DFT results

[DFT (r2SCAN)] LaBiO2Se in I4mm, no spin: theoretical lowest direct bandgap = 1.91 eV
[DFT (r2SCAN)] CsNaB₂F₈ in R3̄: calculated density = 2.99 g/cm³, energy above the lowest-energy combination of other phases = 5 meV atom⁻¹, cohesive energy E_c = 4.98 eV atom⁻¹
[hybrid DFT (HSE06)] RbCsTe in P4/nmm: theoretical lowest direct bandgap = 2.60 eV
[r2SCAN+rVV10] ZnNaP in F4̄3m: net spin moment = 0.00 Bohr magnetons per atom
[DFT (r2SCAN)] Pt₂Mg₂Sr in I4/mmm: line resistivity at 8 nm linewidth and 300 K (square cross-section, r2SCAN) = 10.7 μΩ·cm
[r2SCAN, from the Fermi surface] OsY₂Si₂ in C2/m: directionally averaged Drude plasma energy = 2.05 eV
[r2SCAN+rVV10 with independent particles and r2SCAN+rVV10's gap, where absorption reaches 1 per μm] ScYCl₃ in C2/m, gap: own, wavelength: 1550, thickness: 500 (remark: by direct transitions alone, 0.10 eV above the indirect gap): photon energy at α = 1 × 10⁴ cm⁻¹ = 0.97 eV
[DFT (r2SCAN)] Pd₃Th₂BaP₃ in P6̄m2: formation energy from the elements = -1.28 eV atom⁻¹
[DFT (r2SCAN)] HgRbF₃ in I4/mcm: clamped-ion dielectric permittivity ε(∞) = 2.78, frequency of the lowest-lying optic mode at the zone centre = 21 cm-1, highest phonon frequency at Γ with the non-analytical term correction = 446 cm-1
[DFT-PBEsol] Zn2GaTaN4 in I-42m, temperature: 300, grain: 20: maximum directional κ_lat at T = 300 K from the phonon BTE with PBEsol force constants = 47.86 W/(m K), smallest eigenvalue of κ_lat (PBEsol, phonon BTE, T = 300 K) = 40.91 W/(m K), lattice thermal conductivity anisotropy κ_max/κ_min at 300 K (PBEsol, BTE) = 1.17, average lattice thermal conductivity of the isotopically pure crystal at 300 K (BTE, PBEsol) = 49.68 W/(m K), mean relative phonon linewidth at 300 K (BTE, PBEsol) = 0.4 %, thermal-conductivity-weighted median phonon mean free path Λ_50 at 300 K (Boltzmann transport, PBEsol) = 191.0 nm
[Boltzmann equation in PET-MAD, on a structure that the potential relaxed and DFT didn't] layered CoLiO₂, temperature: 300: Tr(κ_L)/3 at 300 K (BTE, ML interatomic potential) = 23.44 W/(m K), largest principal value of the lattice thermal conductivity tensor at 300 K (machine learning interatomic potential, phonon BTE) = 31.80 W/(m K), κ_L along the lowest-κ direction at 300 K (MLIP, BTE) = 6.73 W/(m K), highest-to-lowest directional ratio of lattice thermal conductivity κ_l at 300 K obtained by solving the BTE with a machine learning potential (MLP) = 4.73, Tr(κ_L)/3 of the isotope-pure crystal at 300 K from the phonon Boltzmann equation with an ML interatomic potential = 23.77 W/(m K), average phonon linewidth as a percentage of frequency at 300 K from a BTE calculation with a machine learning potential (MLP) = 1.8 %; vs experiment: thermal conductivity 4 W/(m K) (polycrystal, 280 K, steady-state)
[r2SCAN+rVV10] NaCaP in P-62m: formation energy from the elements = -0.97 eV atom⁻¹
[hybrid DFT (HSE06)] Sn₂Hg₃K₂F₁₂ in C2/m: theoretical energy band gap = 3.31 eV
[r2SCAN+rVV10] K₄CsSbTe in P4/mmm: calculated density = 3.07 g/cm³, energy above the lowest-energy combination of other phases = 17 meV atom⁻¹, cohesive energy E_c = 2.24 eV atom⁻¹
[HSE06+D3] YBr₃ in R3̄: theoretical lowest direct bandgap = 5.16 eV, calculated density = 4.13 g/cm³, energy above the lowest-energy combination of other phases = 11 meV atom⁻¹; vs experiment: density 3.95 g/cm³ (FeCl3 type)
[DFT (r2SCAN)] CoCeSi₂ in Cmcm: cell volume per atom = 16.6 Å³/atom
[linear response in PBEsol] ReSr₃N₄ in Fmm2: total EPC strength = 0.67
[hybrid DFT (HSE06)] Na₇SbS₆ in R3: theoretical lowest direct bandgap = 1.72 eV
[DFT (r2SCAN)] Hg₃Ca₅ in I4/mcm: net spin moment = 0.00 Bohr magnetons per atom
[DFT (r2SCAN)] K₃IF₂ in P3̄m1: calculated density = 3.05 g/cm³, energy above the lowest-energy combination of other phases = 108 meV atom⁻¹, cohesive energy E_c = 3.34 eV atom⁻¹
[DFT-PBEsol] Al₂Ni₂Ca in I4/mmm, wavelength: 555, thickness: 10: minimum plasma energy over polarizations = 4.97 eV, intermediate-to-maximum principal plasma frequency ratio = 1, reflectivity at 555 nm = 64 %, −Re(ε)/Im(ε) at a wavelength of 555 nm = 0.78, CIELAB L* = 84, a* (CIE 1976 L*a*b*) = 0.00
[DFT (r2SCAN)] ZnRh₂Ge in Fm3̄m: cell volume per atom = 13.5 Å³/atom
[DFT (r2SCAN)] SnSO4 in P21/m: calculated density = 3.92 g/cm³, cohesive energy E_c = 4.39 eV atom⁻¹; vs experiment: SnSO4 (Pnma): density 4.2 g/cm³
[DFT (r2SCAN)] SrPo6Te2 in P4/nmm: width of the transparency window above the lowest plasmon = 0.00 eV, width of the photon-energy range with indefinite permittivity = 0.63 eV, C* (CIE L*C*h) = 5, CIELAB L* = 95, a* (CIE 1976 L*a*b*) = 1, b* value = -4
[optB86b-vdW] WI₂F₆ in C2/m: theoretical lowest direct bandgap = 0.12 eV
[DFT (r2SCAN)] SrZrPt in F-43m: cell volume per atom = 26.9 Å³/atom
[DFT (r2SCAN)] Pd₅ScCsTe₂ in P4/mmm: ρ_ph(300 K) along the most conductive axis = 40.99 μΩ·cm, maximum-to-minimum directional resistivity ratio = 39.12, phonon contribution to the resistivity at 77 K (Ziman formula, r2SCAN meta-GGA) = 11.67 μΩ·cm, phonon-limited (1/ρ)(dρ/dT) at T = 300 K from r2SCAN = 0.349 % per K, Drude mean free time of electrons at 300 K from the r2SCAN functional = 10.2 fs, Drude plasma frequency calculated with r2SCAN = 2.81 eV
[DFT (r2SCAN)] RhCaSi in Pnma: net spin moment = 0.00 Bohr magnetons per atom
[r2SCAN+rVV10] ZnLi₂F₄ in C2/m: cell volume per atom = 11.2 Å³/atom
[r2SCAN+rVV10] Cs₂TeSeS in Cm: formation energy from the elements = -1.01 eV atom⁻¹
[r2SCAN, averaged at 300 K] Zn₂GeO₄ in Pbam: direction-averaged hole mass = 2.261 m₀
[DFT (r2SCAN)] Zr₂NCl₂ in P3̄m1: formation energy from the elements = -1.96 eV atom⁻¹